Simulation summary

[r²SCAN] Sr2BiF2 (I4/mmm): volume = 24 Å³ per atom
[r2SCAN+D3(BJ)] defect chalcopyrite zinc selenogallate (I4̄): volume = 24 Å³ per atom
[r²SCAN] ordered Mg₀.₅Hg₀.₅Se₀.₇₅Te₀.₂₅ (R3m), -2% biaxial strain in the (11-20) plane: volume = 29 Å³ per atom
[BEEF-vdW] BaSiP2O8 (C2/m): volume = 13 Å³ per atom
[r2SCAN+SOC] Ti₆Cd₂Cu (Fmmm): volume = 17 Å³ per atom
[HSE06] Zn₂Ge (Fm3̄m): volume = 18 Å³ per atom
[PET-OMAD-S (machine-learned potential)] ordered Mg₀.₅Zn₀.₅O (Cmmm), -1.5% biaxial strain in the (001) plane: volume = 12 Å³ per atom
[r2SCAN+D3(BJ)] alpha-As2Te3 (C2/m), +2% biaxial strain in the (001) plane: volume = 30 Å³ per atom [experimental value: unstrained As2Te3 (C2/m): volume = 28.47 Å³/atom (diffraction)]